Q: What does PET-OMAD-S (machine-learned potential) give for Al2PAs [R3m] (-2.4% equibiaxial strain in (10-10))?
A: The energy relative to the unstrained cell is 11.65 meV/atom and the mean in-plane stress, positive in tension is -3.596 GPa.

Q: What does PBEsol give for Na3PuO4 [Fmmm] (+2.4% equibiaxial strain in (001))?
A: The lowest optical phonon at the zone centre (negative if imaginary) is 29.79 cm⁻¹.

Q: What does LDA give for GeBi2Sb2Te7 [P-3m1] (-2.25% uniaxial strain parallel to [11-20])?
A: The volume is 30.8 Å³/atom.

Task: estimate the SevenNet-l3i5 (machine-learned potential) result for Ga3B3As4P2 [P3m1].
Answer: formation energy -0.07 eV/atom

Q: What does evGW@r2SCAN give for Ta2O5 [C2/m] (+1.6% uniaxial strain parallel to [001])?
A: The calculated band gap is 6.02 eV.
Experimentally, unstrained Ta2O5 (phase not stated) has a band gap of 4.0 eV (approximate).

Task: estimate the PBEsol result for YAlCO [R-3m] (remark: doubtful).
Answer: static dielectric constant 23.1

Q: What does r2SCAN give for YCuS2 [C2/m]?
A: The hole mass (harmonic mean over directions) is 0.845 m_e, the shear modulus (Hill average) is 34.22 GPa, the Young's modulus (Hill average) is 88.34 GPa, the Poisson's ratio (Hill average) is 0.291 and the longitudinal speed of sound in a polycrystal is 5.146 km/s.

Task: estimate the PBEsol result for GeSi4C4Sn [I-4].
Answer: lowest optical phonon at the zone centre (negative if imaginary) 171.2 cm⁻¹

Task: estimate the r2SCAN result for Ti5WRu4 [P4/mmm].
Answer: volume 14.8 Å³/atom

Task: estimate the r2SCAN result for HfTiCo2B6 [C2/m] (at 10 gigapascals).
Answer: longest distance from Co to its first shell of neighbours 2.245 Å and change in volume -3.400 %

Q: What does OFR2 give for MnRh2WO8 [Cmmm]?
A: The density of states within about 0.4 eV of the Fermi level is 0.408 states/eV per atom, the spin polarisation near the Fermi level is 20.92 % and the largest spin moment on one atom is 2.803 μB.

Task: estimate the MS2 result for Pd2HfGe2 [I4/mmm] (on the lattice of Co2HfGe2).
Answer: density of states within about 0.2 eV of the Fermi level 0.465 states/eV per atom

Task: estimate the r2SCAN+D3(BJ) result for C18H8S4 [P21/c].
Answer: formation energy 0.02 eV/atom

Q: What does PBEsol give for Mg4SSe2Te [R3m]?
A: The volume is 26.8 Å³/atom.

Task: estimate the LDA result for Rb2SrZn2S4 [C2/m].
Answer: volume 24.6 Å³/atom

Task: estimate the PBEsol result for Ti5MoCo4 [P4/mmm].
Answer: density of states within about 0.2 eV of the Fermi level 1.020 states/eV per atom

Task: estimate the LDA result for SrCr2O5 [P21/m].
Answer: largest spin moment on one atom 1.681 μB

Task: estimate the r2SCAN result for ZrMnGaC [P-6m2].
Answer: calculated band gap 0.00 eV

Task: estimate the vdW-DF result for KTlO [C2/m] (+0.8% uniaxial strain parallel to [100]).
Answer: hole mass (harmonic mean over directions) 2.003 m_e, energy relative to the unstrained cell 0.130 meV/atom and uniaxial stress, positive in tension 0.198 GPa

Q: What does OFR2 give for KNaSr2Cl6 [R3] (remark: doubtful)?
A: The hole mass (harmonic mean over directions) is 2.483 m_e.

Task: estimate the PBEsol result for Ru2GeSi [P21] (+1.2% equibiaxial strain in (010)).
Answer: energy relative to the unstrained cell 3.192 meV/atom and mean in-plane stress, positive in tension 3.268 GPa

Task: estimate the r2SCAN result for chalcopyrite CuGaSe2 [I-42d] (+0.8% biaxial strain in the (110) plane).
Answer: volume 22.1 Å³/atom
As measured, unstrained CuGaSe2 (I-42d) has a volume of 21.76 Å³/atom (293 K, diffraction).

Task: estimate the r2SCAN result for NiCl3 [R-3c].
Answer: volume 19.4 Å³/atom

Q: What does WC give for AgAlSTe [I212121]?
A: The mean electron effective mass is 0.18 m_e.

Task: estimate the PET-OMAD-S (machine-learned potential) result for B6Bi [R-3m].
Answer: volume 10.6 Å³/atom

Task: estimate the HSE06+D3 result for C6F8O4 [P-1] (at 3 gigapascals).
Answer: calculated band gap 4.39 eV

Q: What does PBEsol+DMFT give for VReSe3Te [Pm] (-1% equibiaxial strain in (001))?
A: The largest lasting moment of a d shell in the paramagnet is 0.149 μB, the largest instantaneous moment of a d shell is 1.792 μB and the mass enhancement of the quasiparticles is 1.116.

Q: What does PET-OMAD-S (machine-learned potential) give for Ga5Al2As4Sb3 [R3m]?
A: The lowest optical phonon at the zone centre (negative if imaginary) is 29.92 cm⁻¹.

Q: What does PBEsol give for Sn4SiCGe4 [P1] (+1% equibiaxial strain in (001))?
A: The energy relative to the unstrained cell is 1.735 meV/atom and the mean in-plane stress, positive in tension is 1.272 GPa.

Q: What does MS-PBEl give for CdI2-type VTe2 (antiferromagnetic order between adjacent (0001) planes)?
A: The net magnetic moment is 0.00 μB/atom.

Task: estimate the r2SCAN result for Tl3VO4 [Imm2].
Answer: volume 19.6 Å³/atom

Task: estimate the PBEsol result for Ca2Co2CuO5 [Amm2] (+2% equibiaxial strain in (001)).
Answer: volume 11.6 Å³/atom